According to PBEsol, Ru substituting for Co in Mn2Fe3Co (P3m1) (1 in 6) has a lattice parameter along the a axis of 3.952 Å, a c-axis length of 4.840 Å, an average distance from the impurity site to the 8 nearest atoms of 2.468 Å and a relative change in volume per atom of 0.975 %. At the r2SCAN level, triclinic TaZr₅Hf₂ON₇ (P1, triclinic) (dopants on nearby sites) shows a lattice parameter along the a axis of 6.275 Å, a unit-cell edge length b of 6.331 Å, a c-axis length of 9.975 Å and a d_min(O–O) of 2.700 Å. At the PBEsol level, a (11-20) film of KPtF6 (about 7 Å thick) shows a lattice parameter along the a axis of 4.947 Å, a unit-cell edge length b of 6.516 Å, a nearest-neighbor distance averaged over all atoms of 2.002 Å and a vertical height h between the lowest and highest atoms of 6.643 Å. At the r2SCAN level, tetragonal NbZrN (P4/nmm, tetragonal) shows a lattice parameter along the a axis of 3.326 Å, a c-axis length of 7.842 Å, a theoretical density of 7.586 g cm⁻³, a nearest-neighbor distance averaged over all atoms of 2.179 Å and a minimum interatomic distance of 2.160 Å. At the r2SCAN level, substitutional ruthenium on the zirconium site (Ru_Zr) in rock-salt zirconium(III) nitride (dopant: Ru, 3.7%) shows a lattice parameter along the a axis of 4.577 Å, an average distance from the impurity site to the 6 nearest atoms of 2.269 Å and a relative change in volume per atom of -0.612 %. According to r2SCAN, Cr substituting for B in chalcopyrite CuBSe2 (I-42d) (1 in 10) has a lattice parameter along the a axis of 5.288 Å, a c-axis length of 9.932 Å, an average distance from the impurity site to the 4 nearest atoms of 2.392 Å and a relative change in volume per atom of 2.734 %. At the r2SCAN level, monoclinic SnRhY₂ (P2₁/m, monoclinic) shows a lattice parameter along the a axis of 6.249 Å, a unit-cell edge length b of 3.903 Å, a c-axis length of 8.697 Å, a theoretical density of 6.659 g cm⁻³, a nearest-neighbor distance averaged over all atoms of 2.797 Å and an angle β between the conventional lattice vectors a and c of 110.1 deg. According to r2SCAN, substitutional aluminum on the copper site (Al_Cu) in orthorhombic distrontium copper trioxide (Sr₂CuO₃) (Immm, orthorhombic) (1 of 5 replaced) has a lattice parameter along the a axis of 3.491 Å, a unit-cell edge length b of 3.975 Å, a c-axis length of 12.60 Å, an average distance from the impurity site to the 4 nearest atoms of 1.831 Å and a relative change in volume per atom of 0.714 %. According to r2SCAN, trigonal Nb₄Ta₃C₃N₄ (P3m1, trigonal) has a lattice parameter along the a axis of 2.992 Å and a c-axis length of 20.06 Å. According to r2SCAN, substitutional iridium on the platinum site (Ir_Pt) in cubic AlCuPtRh (F4̄3m, cubic) (1 of 8 replaced) has a lattice parameter along the a axis of 5.965 Å, an average distance from the impurity site to the 8 nearest atoms of 2.565 Å and a relative change in volume per atom of -0.230 %. According to r2SCAN, orthorhombic GaPt₂Sc₂ (Immm, orthorhombic) has a lattice parameter along the a axis of 4.264 Å, a unit-cell edge length b of 5.491 Å, a c-axis length of 7.749 Å, a theoretical density of 10.06 g cm⁻³, a nearest-neighbor distance averaged over all atoms of 2.643 Å and a minimum interatomic distance of 2.571 Å. According to r2SCAN, Ag2ZnGeSe3Te (Amm2) has a lattice parameter along the a axis of 8.002 Å, a unit-cell edge length b of 8.394 Å, a c-axis length of 12.56 Å, a theoretical density of 5.656 g cm⁻³, a nearest-neighbor distance averaged over all atoms of 2.482 Å and a Zn–neighbour distance averaged over the 4 closest atoms of 2.537 Å. According to PBEsol, a (110) film of Cs2NaTiCl6 (about 11 Å thick) has a lattice parameter along the a axis of 7.280 Å, a unit-cell edge length b of 10.30 Å, a nearest-neighbor distance averaged over all atoms of 2.652 Å and a vertical height h between the lowest and highest atoms of 10.50 Å. At the HSE06 level, substitutional phosphorus on the oxygen site (P_O) in orthorhombic AgRbO₂ (Cmcm, orthorhombic) (1 of 16 replaced) shows a lattice parameter along the a axis of 4.858 Å, a unit-cell edge length b of 12.49 Å, a c-axis length of 5.997 Å, an average distance from the impurity site to the 2 nearest atoms of 2.260 Å and a relative change in volume per atom of 5.077 %. According to PBEsol, antiperovskite PtCr₃N (remark: not the ground state; doubtful) has a lattice parameter along the a axis of 3.788 Å. As measured, PtCr3N (Pm-3m) has a = 3.879 Å (experimental column of Table 9.1). At the r2SCAN level, substitutional silver on the rhodium site (Ag_Rh) in rhombohedral ZnRh₂Ba (R3̄m, rhombohedral) (dopant: Ag, 25%) shows a lattice parameter along the a axis of 4.478 Å, a c-axis length of 16.53 Å, an average distance from the impurity site to the 7 nearest atoms of 2.767 Å and a relative change in volume per atom of 1.704 %.